According to r2SCAN, Ca2AlGaN2 (space group P4mm) has a volume per atom of 15.9 Å³/atom.
According to DD-r2SCANH, orthorhombic Bi<sub>2</sub>TeO<sub>6</sub> (space group Cmce, #64) (pressurized to 6 GPa) has an absorption edge at α = 10 μm⁻¹ of 4.618 eV, a reflectance R at λ = 589 nm of 14.54 %, a RI at 589 nm of 2.233, an optical constant k at λ = 589 nm of 0.000, a RI at 193 nm of 2.966 and an optical constant k at λ = 193 nm of 0.556.
According to r2SCAN, CaSnAs2O8 (space group C2/m) has a volume per atom of 13.6 Å³/atom.
At the HSE06 level, rhombohedral Au<sub>6</sub>Si (space group R-3m, #166) shows a formation energy per atom of 0.13 eV/atom.
According to LDA, NiAs-type MgTe (space group P63/mmc) (+4.5% biaxial strain in the (0001) plane) has an electron band mass of 0.26 mₑ.
At the PET-OMAD-S (machine-learned potential) level, hexagonal ZrAuSn (space group P6<sub>3</sub>/mmc, #194) shows a Hill shear modulus of 42.15 GPa, an E<sub>VRH</sub> of 113.1 GPa, a relative energy E<sub>rel</sub> (reference: Pnma structure) of 20.86 meV/atom, a Poisson's ratio from the Hill-averaged bulk and shear moduli of 0.342, a polycrystalline longitudinal elastic wave velocity v<sub>l</sub> of 3.934 km s⁻¹ and a polycrystalline transverse sound velocity of 1.928 km s⁻¹.
At the PBEsol level, orthorhombic FeCuGe (space group Cmcm, #63) shows a mass density of 8.776 g/cm^3, an average nearest-neighbor distance of 2.408 Å, a lattice parameter a of 4.059 Å, a unit-cell parameter b of 7.022 Å, a c-axis length of 5.099 Å and an average of the 11 shortest interatomic distances from the Ge site of 2.557 Å.
According to LDA, tetragonal Fe<sub>3</sub>InCd<sub>2</sub> (space group P4/mmm, #123) has a bulk modulus of 134 GPa.
According to PBEsol, orthorhombic PtAg (space group Pmmn, #59) has a lattice parameter a of 2.787 Å, a unit-cell parameter b of 4.687 Å, a c-axis length of 4.822 Å, a mass density of 15.97 g/cm^3 and an average nearest-neighbor distance of 2.742 Å.
According to LDA, B1 AlN (-3% [110] uniaxial strain) has a volume per atom of 7.9 Å³/atom. When unstrained AlN (P63mc) is measured, the volume is 10.43 Å³/atom (diffraction).
At the SevenNet-0 (machine-learned potential) level, LaAg3O4 (space group Pm-3n) shows a Hill shear modulus of 29.16 GPa, an E<sub>VRH</sub> of 80.72 GPa, an elastic constant C<sub>11</sub> of 174.3 GPa, an elastic constant C<sub>12</sub> of 86.67 GPa, an elastic constant C<sub>44</sub> of 22.09 GPa and a Poisson's ratio from the Hill-averaged bulk and shear moduli of 0.384.
At the HSE06 level, Ni2CoCuIn8 (space group P422) shows a near-Fermi-level density of states (DOS, window half-width ≈ 0.4 eV) of 0.399 states/eV per atom.
According to PET-MAD-S 1.6 (machine-learned potential), tetragonal LiIn<sub>3</sub>Sb<sub>2</sub>Te<sub>2</sub> (space group P-4m2, #115) has an elastic constant C<sub>44</sub> of 19.24 GPa, a Poisson's ratio from the Hill-averaged bulk and shear moduli of 0.290, a polycrystalline longitudinal elastic wave velocity v<sub>l</sub> of 3.205 km s⁻¹, a polycrystalline transverse sound velocity of 1.744 km s⁻¹ and an elastic-constant Debye temperature T<sub>D</sub> of 178.7 K.
According to rVV10, Ta2Nb3Ti2 (space group R-3m) has a volume per atom of 18.1 Å³/atom.
According to PBEsol, trigonal SrMg<sub>2</sub>Sb<sub>2</sub>O<sub>8</sub> (space group P-3, #147) (remark: doubtful) has a hole eff. mass (directional harmonic avg.) of 6.119 mₑ.
At the PBEsol level, tetragonal Pb<sub>2</sub>ZrSnO<sub>6</sub> (space group P4mm, #99) shows a volume per atom of 14.1 Å³/atom.
According to r2SCAN, CrB-type VB (space group Cmcm) (-2.25% uniaxial strain along [100]) has a longest center-to-vertex distance in the B coordination polyhedron of 1.793 Å and a mean lateral strain ε<sub>lat</sub> of 0.447 %.
At the PBEsol level, rhombohedral Mo<sub>3</sub>W<sub>3</sub>Si<sub>2</sub> (space group R32, #155) shows a near-Fermi-level density of states (DOS, window half-width ≈ 0.2 eV) of 0.452 states/eV per atom.
At the r2SCAN level, rhombohedral In<sub>2</sub>B<sub>2</sub>Al<sub>3</sub>As<sub>7</sub> (space group R3m, #160) (under biaxial strain of -3% in the (0001) plane, other dimensions fixed) shows an average nearest-neighbor distance of 2.291 Å, a shortest center-to-vertex distance in the B coordination polyhedron of 2.040 Å and a longest center-to-vertex distance in the B coordination polyhedron of 2.065 Å.
According to WC, tetragonal Rb<sub>4</sub>KNaLi<sub>2</sub>Te<sub>4</sub> (space group I-42m, #121) has an electron band mass of 0.23 mₑ.
At the r2SCAN level, hexagonal SrIr<sub>3</sub>In<sub>2</sub> (space group P6/mmm, #191) shows a mass density of 12.22 g/cm^3, an average nearest-neighbor distance of 2.802 Å, a lattice parameter a of 5.735 Å, a c-axis length of 4.266 Å and an average of the 6 shortest interatomic distances from the In site of 2.700 Å.
According to r2SCAN, trigonal ScNb<sub>3</sub>C<sub>2</sub>P<sub>2</sub> (space group P3m1, #156) has a formation energy per atom of -1.00 eV/atom.
At the r2SCANh level, Hf2ZrTiO8 (space group P-42m) (-1% biaxial strain in the (001) plane) shows a computed electronic band gap of 4.78 eV.
According to r2SCAN, tetragonal YGaSnSi (space group P4/mmm, #123) (+3% isotropic strain within the (110) plane) has a volume per atom of 22.1 Å³/atom.